We ran DFT (r2SCAN) on Hf$_2$Si$_4$TiZr (space group Pm, no. 6) and found that its volume per atom is 16.6 Å3/atom.
We ran DFT (r2SCAN) on KSTl (space group Pnma, no. 62) and found that its unit-cell edge length a is 7.295 Å, its cell length b is 4.827 Å, its lattice parameter c is 10.39 Å, its density ρ is 5.001 g/cc, its mean nearest-neighbour (NN) spacing is 2.950 Å and its average distance from S to its 7 nearest neighbors is 3.110 Å.
We ran MS2 on As$_2$Fe$_3$HfTi (space group R3m, no. 160) (superlattice with 1/1 periodicity) (remark: doubtful: it includes the strain energy of another functional's geometry) and found that its ΔH$_f$ is -0.51 eV per atom.
When chalcopyrite As$_2$SiZn (space group I-42d, no. 122) is calculated with hybrid DFT (HSE06), the reciprocal of the direction-averaged inverse hole effective mass is 0.210 m_e.
We ran MACE-MPA-0 (machine-learned potential) on Li$_2$RbSeTeTl (space group Pm, no. 6) (superlattice with 4/4 periodicity) and found that its volume per atom is 29.2 Å3/atom.
When a sheet of AsNi$_2$Se$_2$ (2L, parallel, top-layer Se over bottom-layer As) is calculated with vdW-DF, the electronic density of states near the Fermi level (within about 0.2 eV) is 0.535 states/eV per atom.
We ran DFT (PBEsol) on BCVW (space group Pmn2$_1$, no. 31) (superlattice with 1/1 periodicity) and found that its volume per atom is 10.2 Å3/atom.
When C$_2$CdHgN$_4$ (space group P-3m1, no. 164) (superlattice with 3/3 periodicity) is calculated with hybrid DFT (HSE06), the ΔH$_f$ is 0.31 eV per atom.
We ran DFT (LDA) on Co$_3$Mo$_2$Nb (space group P-6m2, no. 187) and found that its net magnetization is 0.19 μB/atom.
We ran DFT (r2SCAN) on AgAuIn$_6$La$_2$ (space group P4mm, no. 99) (superlattice with 2/2 periodicity) (remark: doubtful: differences from other cells or methods may come from unequal k-meshes, smearings or other settings) and found that its electronic density of states near the Fermi level (within about 0.4 eV) is 0.327 states/eV per atom.
When AuNi$_4$Sc (space group F-43m, no. 216) is calculated with WC (remark: doubtful: it includes the strain energy of another functional's geometry), the ΔH$_f$ is -0.40 eV per atom.
We ran hybrid DFT (HSE06) on Ba$_2$MgS$_2$Se$_2$Sr (space group Pm, no. 6) (superlattice with 1/1 periodicity) and found that its density ρ is 4.344 g/cc, its mean nearest-neighbour (NN) spacing is 2.949 Å, its unit-cell edge length a is 7.523 Å, its cell length b is 4.353 Å, its lattice parameter c is 7.534 Å and its β angle of the conventional unit cell is 109.4 deg.
When Ir2Co3Ni3 (space group Pmn21) (2 + 2 superlattice) is calculated with DFT (r2SCAN), the electronic density of states near the Fermi level (within about 0.4 eV) is 0.931 states/eV per atom, the spin polarisation near the Fermi level is -46.42 % and the largest local magnetic moment (spin contribution) is 2.038 Bohr magnetons.
We ran MS1 on PNBrCl (space group Cm) (1 + 1 superlattice) (remark: doubtful: it includes the strain energy of another functional's geometry) and found that its ΔH$_f$ is -0.53 eV per atom.
We ran DFT (PBEsol) on FeGe$_2$Ni (space group P6/mmm, no. 191) (superlattice with 2/2 periodicity) and found that its net magnetization is 0.33 μB/atom.
We ran DD-RSH-CAM on Bi$_2$O$_8$TaV (space group I-4m2, no. 119) (superlattice with 1/1 periodicity) and found that its calculated band gap E$_g$ is 5.01 eV.
We ran DFT (r2SCAN) on ordered InSe$_{0.5}$S$_{0.5}$ (space group P2/m, no. 10) (superlattice with 1/1 periodicity) and found that its strong-absorption onset (α = 10 μm⁻¹) is 2.110 eV, its reflectance at 589 nm is 34.40 %, its refractive index n (λ = 589 nm) is 3.776, its Im(ñ) at 589 nm is 0.460, its refractive index n (λ = 193 nm) is 1.657 and its Im(ñ) at 193 nm is 1.976.
We ran PET-OMat-S (machine-learned potential) on Ni2Sn2Al (space group P-3m1) and found that its ΔH$_f$ is -0.23 eV per atom.
When Ca$_2$Mg$_4$S$_3$Se$_3$ (space group P2/m, no. 10) (superlattice with 1/1 periodicity) is calculated with SCAN, the volume per atom is 20.7 Å3/atom.
In the lab, MgO (Fm-3m) shows a volume of 9.35 Å³/atom (300 K, diffraction). When MgO is calculated with hybrid DFT (HSE06), the volume per atom is 9.3 Å3/atom.
We ran DFT (r2SCAN) on Ag$_3$Cu$_3$Sn$_2$ (space group Pmm2, no. 25) (superlattice with 1/1 periodicity) and found that its electronic density of states near the Fermi level (within about 0.4 eV) is 0.257 states/eV per atom.
Experimentally, Ag (fcc, Fm-3m) has a bulk modulus of 100 GPa (commercial purity). We ran EAM (force field) on hcp Ag and found that its bulk modulus K is 105 GPa.
We ran PET-OMAD-S (machine-learned potential) on Bi$_2$Cs$_3$K$_2$Rb (space group P3m1, no. 156) and found that its volume per atom is 50.1 Å3/atom.
When GeS$_2$Sc$_4$Sn (space group P2/m, no. 10) (superlattice with 1/1 periodicity) is calculated with optB88-vdW, the electronic density of states near the Fermi level (within about 0.4 eV) is 0.621 states/eV per atom.